DFT results

hexagonal V₄C₂PS [P-6m2], B incorporated on the C sublattice, 1 in 8 / r2SCAN+D3(BJ)-ATM / substitution energy E_sub: 0.1 eV
monoclinic scandium vanadate (ScVO₄) [P2/c], (010)-oriented surface, 15.6 Å film / DFT-PBEsol / theoretical minimum direct band gap: 2.066 eV [experiment: bulk ScVO4 (I41/amd): optical gap = 3.49 eV (77 K, lowest band of the luminescence excitation spectrum)]
ZrSnSe₄, Ga incorporated on the Sn sublattice in a sheet, 25% Ga / DFT-r2SCAN (remark: doubtful: the result may have an error that comes from the set-up or the analysis) / doped-site bond distance d_avg, averaged over the 6 nearest neighbours: 2.711 Å
orthorhombic MnAg₃Pt₅ [Imm2] / DFT-r2SCAN / net spin moment: 0.6 μB per atom
tetragonal palladium tetrafluoride (PdF₄) [I4₁md] / DFT-HSE06 / theoretical E_g: 3.0 eV
HfPt2Se3Te3 [Cm], S substituting for Te (site 3 of 3), 1 in 12 / rVV10 (remark: doubtful: it relaxed to a cell whose proportions differ from the given one's by over 8%) / mean density of states in a window of roughly ±0.4 eV centred on E_F: 0.311 states/eV per atom
tetragonal YScAs [P4/nmm], (100)-oriented surface, 10.2 Å film / DFT-PBEsol / electron work function: 3.4 eV
tetragonal LaAg₂O₄ [I4₁/a], neutral interstitial He, 28-atom cell / DFT-HSE06 / mean density of states in a window of roughly ±0.4 eV centred on E_F: 0.294 states/eV per atom
alpha-molybdenum diboride [P6/mmm], Se incorporated on the B sublattice, 1 in 16 / DFT-r2SCAN / unit cell dimension a: 3.083 Å / cell length c: 3.474 Å / doped-site bond distance d_avg, averaged over the 3 nearest neighbours: 2.036 Å / volume change per atom: 9.133 %
cubic YGaF₆ [Fm-3m], (001)-oriented surface, 4.1 Å film / DFT-PBEsol / IP: 8.1 eV
In3P2As [Pmm2], Ge substituting for As, 1 in 4 / DFT-r2SCAN / substitution energy E_sub: 1.6 eV
Rb2PoBr6 [I4/m] / DFT-PBEsol / theoretical max. energy gap near E_F: 2.545 eV / theoretical ε(lowest unoccupied) − ε(highest occupied): 2.545 eV
trigonal CoAg [P-3m1], (10-10)-oriented surface, 4.7 Å film / DFT-r2SCAN / surface energy γ: 1.2 J/m^2
Hf₂Zr₃S₇Se₃, vanadium incorporated on the Hf sublattice (next to 2 S and 4 Se) in a sheet, 1 in 4 / DFT-r2SCAN / theoretical max. energy gap near E_F: 0.423 eV / theoretical ε(lowest unoccupied) − ε(highest occupied): 0.423 eV
monoclinic Zr₅SnSb₂ [C2/c], In incorporated on the Sn sublattice, 1 in 4 / DFT-r2SCAN / unit cell dimension a: 12.57 Å / unit-cell parameter b: 11.22 Å / cell length c: 5.671 Å / doped-site bond distance d_avg, averaged over the 10 nearest neighbours: 2.963 Å / volume change per atom: 0.015 %
Cu₂Sn₃, (0001)-oriented film, about 13 Å thick / DFT-r2SCAN / electron work function: 4.3 eV
mitrofanovite Pt₃Te₄, Ir incorporated on the Pt sublattice (next to 3 Pt and 3 Te), 1 in 12 / SevenNet-l3i5 (machine-learned potential) / substitution energy E_sub: 0.7 eV
orthorhombic LaYNiCu [Amm2], (010)-oriented surface, 5.6 Å film / DFT-PBEsol / electron work function: 3.4 eV
Ti3Ta4SiC4 [P3m1], Nb substituting for Ta (site 1 of 4), 1 in 16 / DFT-HSE06 (remark: doubtful: it includes the strain energy of another functional's geometry) / substitution energy E_sub: 0.1 eV
tetragonal AuCu₂Zn [I4/mmm], (100)-oriented surface, 3.8 Å film / r2SCAN+SOC / surface energy γ: 1.4 J/m^2
monoclinic PtSTe [Pm], Se incorporated on the S sublattice (site 3 of 4), 1 in 16 / r2SCAN+D3(BJ) / unit cell dimension a: 6.565 Å / unit-cell parameter b: 3.790 Å / cell length c: 10.60 Å / doped-site bond distance d_avg, averaged over the 3 nearest neighbours: 2.540 Å / volume change per atom: 0.131 %
ScAg8Zn2 [C2/m], (110) surface, 11.9 Å film / optPBE-vdW / mean density of states in a window of roughly ±0.2 eV centred on E_F: 0.437 states/eV per atom
trigonal Fr₂BiF₆ [P-3m1] / DFT-r2SCAN / formation enthalpy: -2.6 eV atom⁻¹
MgBe2P2 [P-3m1], (10-11) surface, 14.0 Å film / SCAN / electron affinity (EA): 3.0 eV